DFT results

Si2N2IBr in Pc
functional: r²SCAN+rVV10
net moment: 0.0 μB per atom

Pb3TiO6 in P4bm
functional: r²SCAN, of the electrons alone, at long wavelengths
refractive index: 2.405
birefringence: 0.069

BaIrSb in P213
functional: r²SCAN
net moment: 0.0 μB per atom

KGeIO6 in P312
functional: r²SCAN
remark: without LO-TO splitting
top optical phonon: 716 cm⁻¹

GeCl3 in R-3
functional: r²SCAN
electronic permittivity by r2SCAN: 2.72

Cu2O in Fd-3m
functional: HSE
computed least direct gap: 2.61 eV
density: 3.15 g/cm³
energy above competing phases: 72 meV/atom
experiment: Cu2O (cubic, Pn-3m): density 6 g/cm³ (298 K); Cu2O (cuprite, Pn-3m): band gap 2.1 eV

Na7S2Cl3 in P3m1
functional: r²SCAN+rVV10
computed least direct gap: 2.89 eV

AgBiS2 in R-3m
functional: r²SCAN
static permittivity: 91

BiNbSe2 in P-6m2, wavelength: 633, thickness: 10
functional: r²SCAN+rVV10, from the optical spectrum
plasma energy of the free electrons: 4.83 eV

LaNi2P2 in I4/mmm
functional: r²SCAN+rVV10
volume: 15 Å³ per atom
experiment: volume 15.47 Å³/atom (diffraction)

HfNCl in R-3m
functional: r²SCAN
electronic permittivity: 4.85

SrAuAs in P63/mmc
functional: r²SCAN
width of the hyperbolic range of photon energy: 0.00 eV
chroma C*: 5
lightness L*: 74
redness a*: -5
yellowness b*: 2
share of sunlight that a flat surface absorbs: 60 %

CsGaOCl2 in Pbcm
functional: r²SCAN
computed band gap: 4.5 eV

PaRuSn in Pnma
functional: GGA-PBEsol
energy of formation: -0.5 eV per atom

ordered Ga0.5Al0.5N in P-4m2
functional: HSE
volume: 11 Å³ per atom

BaCd2Sn2 in I4/mmm, wavelength: 508, thickness: 10
functional: r²SCAN, from the optical spectrum
plasma energy of the free electrons: 5.44 eV

TlBiO2 in C2/c
functional: r²SCAN, of the electrons alone, at long wavelengths
refractive index: 2.290
birefringence: 0.189

SrNiZnSi in Cmcm
functional: r²SCAN, for the best-conducting or the mean polarisation
remark: above a zero of ε1 at 4.12 eV that is too damped to count
energy of the lowest plasmon for the best-conducting or the mean polarisation: 12.90 eV

PbSe in Cmcm
functional: r²SCAN+rVV10
lowest optical vibration at Γ: 19 cm⁻¹
highest vibration at Γ, with the longitudinal shift: 170 cm⁻¹
mean frequency of the polar vibrations: 20 cm⁻¹

SrPd2As2 in I4/mmm
functional: GGA-PBEsol
density: 7.72 g/cm³
states at Fermi level: 0.37 per eV per atom

Na2Li3Hg3 in P63/mcm
functional: r²SCAN
share of sunlight that a flat surface absorbs: 21 %
plasmonic quality −ε1/ε2 at 633 nm: 1.94
reflectance at 633 nm: 81 %
transmittance of daylight through a film 10 nm thick: 41 %
contrast of the reflectance between polarisations at 633 nm: 7 points
ratio of the second-greatest to the greatest of the three principal plasma energies: 0.78

NaO2H in Cm
functional: HSE
static permittivity: 7

K2NaIrF6 in Fm-3m
functional: the Bethe-Salpeter equation (on r²SCAN's bands)
height of the lowest singlet exciton above the lowest triplet: 573.4 meV
binding energy of the lowest singlet exciton by the Bethe-Salpeter equation: 4.574 eV

NaIrSn4 in I4/mcm
functional: r²SCAN
mean absorption of a small sphere in water from 700 to 1350 nm: 4.4 μm² per μm³
mean absorption of a small sphere in water from 400 to 700 nm: 14.3 μm² per μm³